CaMg6MnO8 (calcium magnesium manganese oxide) in #123 by r²SCAN+U (remark: without scattering by spins) -> lattice thermal conductivity along a at 300 K by the Boltzmann equation in r2SCAN+U 14.47 W/(m K), lattice thermal conductivity along b at 300 K by the Boltzmann equation in r2SCAN+U 14.47 W/(m K), lattice thermal conductivity along c at 300 K by the Boltzmann equation in r2SCAN+U 13.99 W/(m K), lattice thermal conductivity in its best direction at 300 K by the Boltzmann equation in r2SCAN+U 14.47 W/(m K), mean lattice thermal conductivity with one isotope of each element at 300 K by the Boltzmann equation in r2SCAN+U 14.47 W/(m K)
Zn2Mo3O8 (zinc molybdenum oxide) in #186 by r²SCAN+U -> lattice thermal conductivity along a at 300 K by the Boltzmann equation in r2SCAN+U 11.36 W/(m K), lattice thermal conductivity along b at 300 K by the Boltzmann equation in r2SCAN+U 11.36 W/(m K), lattice thermal conductivity along c at 300 K by the Boltzmann equation in r2SCAN+U 7.12 W/(m K), lattice thermal conductivity in its best direction at 300 K by the Boltzmann equation in r2SCAN+U 11.36 W/(m K), free path beyond which half of the heat is carried at 300 K by the Boltzmann equation in r2SCAN+U 72.6 nm, mean lattice thermal conductivity with one isotope of each element at 300 K by the Boltzmann equation in r2SCAN+U 10.17 W/(m K)
Ca2Cr2O5 (calcium chromium oxide) in #46 by r²SCAN+U (remark: without scattering by spins) -> lattice thermal conductivity along a at 300 K by the Boltzmann equation in r2SCAN+U 3.55 W/(m K), lattice thermal conductivity along b at 300 K by the Boltzmann equation in r2SCAN+U 3.94 W/(m K), lattice thermal conductivity along c at 300 K by the Boltzmann equation in r2SCAN+U 3.58 W/(m K), lattice thermal conductivity in its best direction at 300 K by the Boltzmann equation in r2SCAN+U 3.94 W/(m K), mean lattice thermal conductivity with one isotope of each element at 300 K by the Boltzmann equation in r2SCAN+U 3.70 W/(m K)
MgVO3 (magnesium vanadium oxide) in #63 by r²SCAN+U (remark: without scattering by spins) -> lattice thermal conductivity along a at 300 K by the Boltzmann equation in r2SCAN+U 13.57 W/(m K), lattice thermal conductivity along b at 300 K by the Boltzmann equation in r2SCAN+U 10.37 W/(m K), lattice thermal conductivity along c at 300 K by the Boltzmann equation in r2SCAN+U 12.99 W/(m K), lattice thermal conductivity in its best direction at 300 K by the Boltzmann equation in r2SCAN+U 13.57 W/(m K), mean lattice thermal conductivity with one isotope of each element at 300 K by the Boltzmann equation in r2SCAN+U 12.39 W/(m K)
Ba2SrY2Cu2PtO10 in #12 by r²SCAN+U (remark: without scattering by spins) -> lattice thermal conductivity along a at 300 K by the Boltzmann equation in r2SCAN+U 3.70 W/(m K), lattice thermal conductivity along b at 300 K by the Boltzmann equation in r2SCAN+U 4.47 W/(m K), lattice thermal conductivity along c at 300 K by the Boltzmann equation in r2SCAN+U 3.79 W/(m K), lattice thermal conductivity in its best direction at 300 K by the Boltzmann equation in r2SCAN+U 4.47 W/(m K), mean lattice thermal conductivity with one isotope of each element at 300 K by the Boltzmann equation in r2SCAN+U 3.89 W/(m K)
MgFeTi(PO4)3 in R3c by r²SCAN+U (remark: without scattering by spins) -> lattice thermal conductivity along a at 300 K by the Boltzmann equation in r2SCAN+U 3.47 W/(m K), lattice thermal conductivity along b at 300 K by the Boltzmann equation in r2SCAN+U 3.47 W/(m K), lattice thermal conductivity along c at 300 K by the Boltzmann equation in r2SCAN+U 3.14 W/(m K), lattice thermal conductivity in its best direction at 300 K by the Boltzmann equation in r2SCAN+U 3.47 W/(m K), mean lattice thermal conductivity with one isotope of each element at 300 K by the Boltzmann equation in r2SCAN+U 3.37 W/(m K)
zircon GdVO4 by r²SCAN+U (remark: without scattering by spins) -> lattice thermal conductivity along a at 300 K by the Boltzmann equation in r2SCAN+U 7.47 W/(m K), lattice thermal conductivity along b at 300 K by the Boltzmann equation in r2SCAN+U 7.47 W/(m K), lattice thermal conductivity along c at 300 K by the Boltzmann equation in r2SCAN+U 9.17 W/(m K), lattice thermal conductivity in its best direction at 300 K by the Boltzmann equation in r2SCAN+U 9.17 W/(m K), mean lattice thermal conductivity with one isotope of each element at 300 K by the Boltzmann equation in r2SCAN+U 8.08 W/(m K) [experiment: thermal conductivity 8.5 W/(m K) (in the basal plane, 295 K, quasi-one-dimensional flash method), thermal conductivity 11.37 W/(m K) (zircon type, along c)]
Ruddlesden–Popper Ca3Mn2O7 in #36 by r²SCAN+U (remark: without scattering by spins) -> lattice thermal conductivity along a at 300 K by the Boltzmann equation in r2SCAN+U 4.35 W/(m K), lattice thermal conductivity along b at 300 K by the Boltzmann equation in r2SCAN+U 4.64 W/(m K), lattice thermal conductivity along c at 300 K by the Boltzmann equation in r2SCAN+U 4.96 W/(m K), lattice thermal conductivity in its best direction at 300 K by the Boltzmann equation in r2SCAN+U 4.96 W/(m K), mean lattice thermal conductivity with one isotope of each element at 300 K by the Boltzmann equation in r2SCAN+U 4.66 W/(m K)
U3O7F in Amm2 by r²SCAN+U (remark: without scattering by spins) -> lattice thermal conductivity along a at 300 K by the Boltzmann equation in r2SCAN+U 12.18 W/(m K), lattice thermal conductivity along b at 300 K by the Boltzmann equation in r2SCAN+U 5.26 W/(m K), lattice thermal conductivity along c at 300 K by the Boltzmann equation in r2SCAN+U 4.41 W/(m K), lattice thermal conductivity in its best direction at 300 K by the Boltzmann equation in r2SCAN+U 12.18 W/(m K), mean lattice thermal conductivity with one isotope of each element at 300 K by the Boltzmann equation in r2SCAN+U 7.29 W/(m K)
KNaMnO2 (potassium sodium manganese oxide) in #66 by r²SCAN+U (remark: without scattering by spins) -> lattice thermal conductivity along a at 300 K by the Boltzmann equation in r2SCAN+U 1.43 W/(m K), lattice thermal conductivity along b at 300 K by the Boltzmann equation in r2SCAN+U 1.45 W/(m K), lattice thermal conductivity along c at 300 K by the Boltzmann equation in r2SCAN+U 2.06 W/(m K), lattice thermal conductivity in its best direction at 300 K by the Boltzmann equation in r2SCAN+U 2.06 W/(m K), mean lattice thermal conductivity with one isotope of each element at 300 K by the Boltzmann equation in r2SCAN+U 1.65 W/(m K)
MgAl2O4 spinel in #227 by r²SCAN+U -> lattice thermal conductivity along a at 300 K by the Boltzmann equation in r2SCAN+U 35.91 W/(m K), lattice thermal conductivity along b at 300 K by the Boltzmann equation in r2SCAN+U 35.91 W/(m K), lattice thermal conductivity along c at 300 K by the Boltzmann equation in r2SCAN+U 35.91 W/(m K), lattice thermal conductivity in its best direction at 300 K by the Boltzmann equation in r2SCAN+U 35.91 W/(m K), free path beyond which half of the heat is carried at 300 K by the Boltzmann equation in r2SCAN+U 88.1 nm, mean lattice thermal conductivity with one isotope of each element at 300 K by the Boltzmann equation in r2SCAN+U 36.35 W/(m K) [experiment: thermal conductivity 15.1 W/(m K) (spinel, ceramic), thermal conductivity 0.15 W/(cm K) (spinel, single crystal, 298 K)]
MnPd3O6 (manganese palladium oxide) in #65 by r²SCAN+U (remark: without scattering by spins) -> lattice thermal conductivity along a at 300 K by the Boltzmann equation in r2SCAN+U 23.05 W/(m K), lattice thermal conductivity along b at 300 K by the Boltzmann equation in r2SCAN+U 18.60 W/(m K), lattice thermal conductivity along c at 300 K by the Boltzmann equation in r2SCAN+U 28.54 W/(m K), lattice thermal conductivity in its best direction at 300 K by the Boltzmann equation in r2SCAN+U 28.54 W/(m K), mean lattice thermal conductivity with one isotope of each element at 300 K by the Boltzmann equation in r2SCAN+U 24.04 W/(m K)
Ba2CuScO4 in P4/mmm by r²SCAN+U -> lattice thermal conductivity along a at 300 K by the Boltzmann equation in r2SCAN+U 4.35 W/(m K), lattice thermal conductivity along b at 300 K by the Boltzmann equation in r2SCAN+U 4.35 W/(m K), lattice thermal conductivity along c at 300 K by the Boltzmann equation in r2SCAN+U 3.40 W/(m K), lattice thermal conductivity in its best direction at 300 K by the Boltzmann equation in r2SCAN+U 4.35 W/(m K), free path beyond which half of the heat is carried at 300 K by the Boltzmann equation in r2SCAN+U 10.4 nm, mean lattice thermal conductivity with one isotope of each element at 300 K by the Boltzmann equation in r2SCAN+U 4.04 W/(m K)
CaMnO3 (calcium manganese oxide) in #62 by r²SCAN+U (remark: without scattering by spins) -> lattice thermal conductivity along a at 300 K by the Boltzmann equation in r2SCAN+U 8.97 W/(m K), lattice thermal conductivity along b at 300 K by the Boltzmann equation in r2SCAN+U 8.88 W/(m K), lattice thermal conductivity along c at 300 K by the Boltzmann equation in r2SCAN+U 8.45 W/(m K), lattice thermal conductivity in its best direction at 300 K by the Boltzmann equation in r2SCAN+U 8.97 W/(m K), mean lattice thermal conductivity with one isotope of each element at 300 K by the Boltzmann equation in r2SCAN+U 8.82 W/(m K) [experiment: thermal conductivity 4.15 W/(m K) (295 K), thermal conductivity 3.5 W/(m K) (polycrystal, 295 K)]
Cu6CrO8 (copper chromium oxide) in #225 by r²SCAN+U (remark: without scattering by spins) -> lattice thermal conductivity along a at 300 K by the Boltzmann equation in r2SCAN+U 11.88 W/(m K), lattice thermal conductivity along b at 300 K by the Boltzmann equation in r2SCAN+U 11.88 W/(m K), lattice thermal conductivity along c at 300 K by the Boltzmann equation in r2SCAN+U 11.88 W/(m K), lattice thermal conductivity in its best direction at 300 K by the Boltzmann equation in r2SCAN+U 11.88 W/(m K), mean lattice thermal conductivity with one isotope of each element at 300 K by the Boltzmann equation in r2SCAN+U 12.32 W/(m K)
Mg30CdCoO32 in P4/mmm by r²SCAN+U (remark: without scattering by spins) -> lattice thermal conductivity along a at 300 K by the Boltzmann equation in r2SCAN+U 21.96 W/(m K), lattice thermal conductivity along b at 300 K by the Boltzmann equation in r2SCAN+U 21.96 W/(m K), lattice thermal conductivity along c at 300 K by the Boltzmann equation in r2SCAN+U 22.41 W/(m K), lattice thermal conductivity in its best direction at 300 K by the Boltzmann equation in r2SCAN+U 22.41 W/(m K), mean lattice thermal conductivity with one isotope of each element at 300 K by the Boltzmann equation in r2SCAN+U 22.94 W/(m K)
Ni2GeO4 in Fd-3m by r²SCAN+U (remark: without scattering by spins) -> lattice thermal conductivity along a at 300 K by the Boltzmann equation in r2SCAN+U 35.75 W/(m K), lattice thermal conductivity along b at 300 K by the Boltzmann equation in r2SCAN+U 35.75 W/(m K), lattice thermal conductivity along c at 300 K by the Boltzmann equation in r2SCAN+U 35.75 W/(m K), lattice thermal conductivity in its best direction at 300 K by the Boltzmann equation in r2SCAN+U 35.75 W/(m K), mean lattice thermal conductivity with one isotope of each element at 300 K by the Boltzmann equation in r2SCAN+U 36.97 W/(m K)
LuTiO3 in Pnma by r²SCAN+U (remark: without scattering by spins) -> lattice thermal conductivity along a at 300 K by the Boltzmann equation in r2SCAN+U 5.00 W/(m K), lattice thermal conductivity along b at 300 K by the Boltzmann equation in r2SCAN+U 4.06 W/(m K), lattice thermal conductivity along c at 300 K by the Boltzmann equation in r2SCAN+U 4.37 W/(m K), lattice thermal conductivity in its best direction at 300 K by the Boltzmann equation in r2SCAN+U 5.00 W/(m K), mean lattice thermal conductivity with one isotope of each element at 300 K by the Boltzmann equation in r2SCAN+U 4.50 W/(m K)
CuMg2V2O8 (copper magnesium vanadium oxide) in #14 by r²SCAN+U (remark: without scattering by spins) -> lattice thermal conductivity along a at 300 K by the Boltzmann equation in r2SCAN+U 7.50 W/(m K), lattice thermal conductivity along b at 300 K by the Boltzmann equation in r2SCAN+U 7.63 W/(m K), lattice thermal conductivity along c at 300 K by the Boltzmann equation in r2SCAN+U 6.23 W/(m K), lattice thermal conductivity in its best direction at 300 K by the Boltzmann equation in r2SCAN+U 7.63 W/(m K), mean lattice thermal conductivity with one isotope of each element at 300 K by the Boltzmann equation in r2SCAN+U 6.93 W/(m K)
NiWO4 in P2/c by r²SCAN+U (remark: without scattering by spins) -> lattice thermal conductivity along a at 300 K by the Boltzmann equation in r2SCAN+U 8.43 W/(m K), lattice thermal conductivity along b at 300 K by the Boltzmann equation in r2SCAN+U 6.89 W/(m K), lattice thermal conductivity along c at 300 K by the Boltzmann equation in r2SCAN+U 12.36 W/(m K), lattice thermal conductivity in its best direction at 300 K by the Boltzmann equation in r2SCAN+U 12.36 W/(m K), mean lattice thermal conductivity with one isotope of each element at 300 K by the Boltzmann equation in r2SCAN+U 9.31 W/(m K)
Y3VO6 (yttrium vanadium oxide) in #148 by r²SCAN+U+rVV10 (remark: without scattering by spins) -> lattice thermal conductivity along a at 300 K by the Boltzmann equation in r2SCAN+U 5.38 W/(m K), lattice thermal conductivity along b at 300 K by the Boltzmann equation in r2SCAN+U 5.38 W/(m K), lattice thermal conductivity along c at 300 K by the Boltzmann equation in r2SCAN+U 4.98 W/(m K), mean lattice thermal conductivity with one isotope of each element at 300 K by the Boltzmann equation in r2SCAN+U 5.24 W/(m K), lattice thermal conductivity in its best direction at 300 K by the Boltzmann equation in r2SCAN+U 5.38 W/(m K)
BaCu2O3 in Cmmm by r²SCAN+U (remark: without scattering by spins) -> lattice thermal conductivity along a at 300 K by the Boltzmann equation in r2SCAN+U 9.15 W/(m K), lattice thermal conductivity along b at 300 K by the Boltzmann equation in r2SCAN+U 7.39 W/(m K), lattice thermal conductivity along c at 300 K by the Boltzmann equation in r2SCAN+U 3.72 W/(m K), lattice thermal conductivity in its best direction at 300 K by the Boltzmann equation in r2SCAN+U 9.15 W/(m K), mean lattice thermal conductivity with one isotope of each element at 300 K by the Boltzmann equation in r2SCAN+U 6.79 W/(m K)
AuTaO4 (gold tantalum oxide) in #2 by r²SCAN+U -> lattice thermal conductivity along a at 300 K by the Boltzmann equation in r2SCAN+U 12.64 W/(m K), lattice thermal conductivity along b at 300 K by the Boltzmann equation in r2SCAN+U 16.90 W/(m K), lattice thermal conductivity along c at 300 K by the Boltzmann equation in r2SCAN+U 13.57 W/(m K), lattice thermal conductivity in its best direction at 300 K by the Boltzmann equation in r2SCAN+U 21.57 W/(m K), free path beyond which half of the heat is carried at 300 K by the Boltzmann equation in r2SCAN+U 101.2 nm, mean lattice thermal conductivity with one isotope of each element at 300 K by the Boltzmann equation in r2SCAN+U 15.66 W/(m K)
Ba2V2Te2O11 in #11 by r²SCAN+U -> lattice thermal conductivity along a at 300 K by the Boltzmann equation in r2SCAN+U 0.75 W/(m K), lattice thermal conductivity along b at 300 K by the Boltzmann equation in r2SCAN+U 1.07 W/(m K), lattice thermal conductivity along c at 300 K by the Boltzmann equation in r2SCAN+U 0.91 W/(m K), lattice thermal conductivity in its best direction at 300 K by the Boltzmann equation in r2SCAN+U 1.07 W/(m K), free path beyond which half of the heat is carried at 300 K by the Boltzmann equation in r2SCAN+U 9.3 nm, mean lattice thermal conductivity with one isotope of each element at 300 K by the Boltzmann equation in r2SCAN+U 0.91 W/(m K)
ZnMnFe4O8 in F-43m by r²SCAN+U (remark: without scattering by spins) -> lattice thermal conductivity along a at 300 K by the Boltzmann equation in r2SCAN+U 17.92 W/(m K), lattice thermal conductivity along b at 300 K by the Boltzmann equation in r2SCAN+U 17.92 W/(m K), lattice thermal conductivity along c at 300 K by the Boltzmann equation in r2SCAN+U 17.92 W/(m K), lattice thermal conductivity in its best direction at 300 K by the Boltzmann equation in r2SCAN+U 17.92 W/(m K), mean lattice thermal conductivity with one isotope of each element at 300 K by the Boltzmann equation in r2SCAN+U 18.04 W/(m K)
CrTaO4 (chromium tantalum oxide) in #12 by r²SCAN+U (remark: without scattering by spins) -> lattice thermal conductivity along a at 300 K by the Boltzmann equation in r2SCAN+U 19.37 W/(m K), lattice thermal conductivity along b at 300 K by the Boltzmann equation in r2SCAN+U 33.02 W/(m K), lattice thermal conductivity along c at 300 K by the Boltzmann equation in r2SCAN+U 19.78 W/(m K), lattice thermal conductivity in its best direction at 300 K by the Boltzmann equation in r2SCAN+U 33.02 W/(m K), mean lattice thermal conductivity with one isotope of each element at 300 K by the Boltzmann equation in r2SCAN+U 23.91 W/(m K)
AuAsO4 in #15 by r²SCAN+U -> lattice thermal conductivity along a at 300 K by the Boltzmann equation in r2SCAN+U 11.52 W/(m K), lattice thermal conductivity along b at 300 K by the Boltzmann equation in r2SCAN+U 3.99 W/(m K), lattice thermal conductivity along c at 300 K by the Boltzmann equation in r2SCAN+U 10.82 W/(m K), lattice thermal conductivity in its best direction at 300 K by the Boltzmann equation in r2SCAN+U 12.50 W/(m K), free path beyond which half of the heat is carried at 300 K by the Boltzmann equation in r2SCAN+U 44.3 nm, mean lattice thermal conductivity with one isotope of each element at 300 K by the Boltzmann equation in r2SCAN+U 8.67 W/(m K)
TiSiO3 in C2/m by r²SCAN+U+rVV10 (remark: without scattering by spins) -> lattice thermal conductivity along a at 300 K by the Boltzmann equation in r2SCAN+U 23.43 W/(m K), lattice thermal conductivity along b at 300 K by the Boltzmann equation in r2SCAN+U 20.98 W/(m K), lattice thermal conductivity along c at 300 K by the Boltzmann equation in r2SCAN+U 18.82 W/(m K), mean lattice thermal conductivity with one isotope of each element at 300 K by the Boltzmann equation in r2SCAN+U 21.30 W/(m K), lattice thermal conductivity in its best direction at 300 K by the Boltzmann equation in r2SCAN+U 23.44 W/(m K)
CoAs2O6 in #162 by r²SCAN+U (remark: without scattering by spins) -> lattice thermal conductivity along a at 300 K by the Boltzmann equation in r2SCAN+U 23.79 W/(m K), lattice thermal conductivity along b at 300 K by the Boltzmann equation in r2SCAN+U 23.79 W/(m K), lattice thermal conductivity along c at 300 K by the Boltzmann equation in r2SCAN+U 12.42 W/(m K), lattice thermal conductivity in its best direction at 300 K by the Boltzmann equation in r2SCAN+U 23.79 W/(m K), mean lattice thermal conductivity with one isotope of each element at 300 K by the Boltzmann equation in r2SCAN+U 20.02 W/(m K)
CrZr2O6 (chromium zirconium oxide) in #2 by r²SCAN+U (remark: without scattering by spins) -> lattice thermal conductivity along a at 300 K by the Boltzmann equation in r2SCAN+U 10.13 W/(m K), lattice thermal conductivity along b at 300 K by the Boltzmann equation in r2SCAN+U 8.06 W/(m K), lattice thermal conductivity along c at 300 K by the Boltzmann equation in r2SCAN+U 8.80 W/(m K), lattice thermal conductivity in its best direction at 300 K by the Boltzmann equation in r2SCAN+U 10.31 W/(m K), mean lattice thermal conductivity with one isotope of each element at 300 K by the Boltzmann equation in r2SCAN+U 8.87 W/(m K)
Sr3ScCrO6 (strontium scandium chromium oxide) in #167 by r²SCAN+U (remark: without scattering by spins) -> lattice thermal conductivity along a at 300 K by the Boltzmann equation in r2SCAN+U 5.52 W/(m K), lattice thermal conductivity along b at 300 K by the Boltzmann equation in r2SCAN+U 5.52 W/(m K), lattice thermal conductivity along c at 300 K by the Boltzmann equation in r2SCAN+U 12.90 W/(m K), lattice thermal conductivity in its best direction at 300 K by the Boltzmann equation in r2SCAN+U 12.90 W/(m K), mean lattice thermal conductivity with one isotope of each element at 300 K by the Boltzmann equation in r2SCAN+U 8.02 W/(m K)
ZnMnSnO4 (zinc manganese tin oxide) in #91 by r²SCAN+U (remark: without scattering by spins) -> lattice thermal conductivity along a at 300 K by the Boltzmann equation in r2SCAN+U 6.07 W/(m K), lattice thermal conductivity along b at 300 K by the Boltzmann equation in r2SCAN+U 6.07 W/(m K), lattice thermal conductivity along c at 300 K by the Boltzmann equation in r2SCAN+U 6.88 W/(m K), lattice thermal conductivity in its best direction at 300 K by the Boltzmann equation in r2SCAN+U 6.88 W/(m K), mean lattice thermal conductivity with one isotope of each element at 300 K by the Boltzmann equation in r2SCAN+U 6.38 W/(m K)